formula	symmetry	system	theory	result	experimental value
delta′-Ti<sub>2</sub>N	I4<sub>1</sub>/amd	-	GGA-PBEsol	a-axis length 4.108 angstrom; cell length c 8.774 angstrom	a = 4.14, c = 8.805 Å (α, tetragonal)
WS2	-	sheet	GGA-PBEsol	a-axis length 3.150 angstrom; b lattice parameter 5.663 angstrom; nearest-neighbor distance averaged over all atoms 2.408 angstrom; thickness between the outermost atoms 3.479 angstrom; mean separation ⟨d⟩ between sulfur and its 3 closest neighbors 2.432 angstrom	-
InGaBi2	R3m	Se substituting for Bi (next to 3 Ga and 1 In), 12.5% Se	LDA	a-axis length 4.556 angstrom; cell length c 22.20 angstrom; average nearest-neighbor distance at the 4-coordinate dopant site 2.705 angstrom; relative variation of the volume per atom -1.502 %	-
HfWC	P3m1	-	r²SCAN	a-axis length 3.111 angstrom; cell length c 5.002 angstrom	-
SnSi5C4Ge2	P3m1	Bi substituting for Si (site 4 of 5), 1 in 15	GGA-PBEsol	a-axis length 3.428 angstrom; average nearest-neighbor distance at the 4-coordinate dopant site 2.489 angstrom; relative variation of the volume per atom 3.830 %	-
Cu<sub>2</sub>STe	P4mm	-	PBE+D3(BJ)	a-axis length 3.679 angstrom; cell length c 5.414 angstrom; density 6.497 g/cm³; nearest-neighbor distance averaged over all atoms 2.374 angstrom; mean interlayer distance 5.414 angstrom	-
NiCoSi<sub>4</sub>	-	slab model of the (11-20) surface, around 9 Å thick, {110} surface in the parent cubic setting	GGA-PBEsol	a-axis length 6.527 angstrom; b lattice parameter 6.541 angstrom; nearest-neighbor distance averaged over all atoms 2.289 angstrom; thickness between the outermost atoms 7.625 angstrom	-
Si<sub>2</sub>CGe	P3m1	-	GGA-PBEsol	a-axis length 3.421 angstrom; cell length c 5.956 angstrom; density 3.873 g/cm³; nearest-neighbor distance averaged over all atoms 2.037 angstrom; shortest interatomic distance d<sub>min</sub> 1.911 angstrom	-
GaTe	-	Bi<sub>Te</sub> in a sheet, sublattice concentration 1/18	GGA-PBEsol	a-axis length 4.087 angstrom; thickness between the outermost atoms 5.118 angstrom; average nearest-neighbor distance at the 3-coordinate dopant site 2.669 angstrom; relative variation of the area per atom 1.421 %	-
PbSb<sub>2</sub>Te<sub>4</sub>	R-3m	P<sub>Te</sub> (3-fold site), sublattice concentration 1/16	r²SCAN+rVV10	a-axis length 4.320 angstrom; cell length c 42.04 angstrom; average nearest-neighbor distance at the 3-coordinate dopant site 2.657 angstrom; relative variation of the volume per atom -2.941 %	-
Sc2CaSnO6	R3	Zr substituting for Sc (site 1 of 2), 1 in 8	GGA-PBE	a-axis length 5.537 angstrom; cell length c 14.65 angstrom; average nearest-neighbor distance at the 6-coordinate dopant site 2.134 angstrom; relative variation of the volume per atom 1.172 %	-
Cd<sub>2</sub>SSe	P3m1	Ga<sub>Cd</sub> (next to 1 S and 3 Se), x_Ga = 25%	GGA-PBEsol	a-axis length 4.276 angstrom; cell length c 13.09 angstrom; average nearest-neighbor distance at the 4-coordinate dopant site 2.495 angstrom	-
BiCdS<sub>2</sub>Br	C2/m	-	r²SCAN	a-axis length 13.08 angstrom; b lattice parameter 4.032 angstrom; cell length c 9.653 angstrom	a = 12.977 Å (293.15 K, X-ray diffraction, on the paper's own axes)
Ir<sub>3</sub>RuO<sub>8</sub>	Cmmm	-	GGA-PBE	a-axis length 6.412 angstrom; b lattice parameter 6.414 angstrom; cell length c 6.349 angstrom	-
InSc<sub>2</sub>YN<sub>4</sub>	I-4m2	-	GGA-PBE	a-axis length 4.679 angstrom; cell length c 9.338 angstrom	-
Al<sub>6</sub>NiRu	P-6m2	Mn<sub>Ru</sub>, sublattice concentration 1/4	LDA	a-axis length 4.158 angstrom; cell length c 7.627 angstrom; average nearest-neighbor distance at the 11-coordinate dopant site 2.564 angstrom; relative variation of the volume per atom -0.901 %	-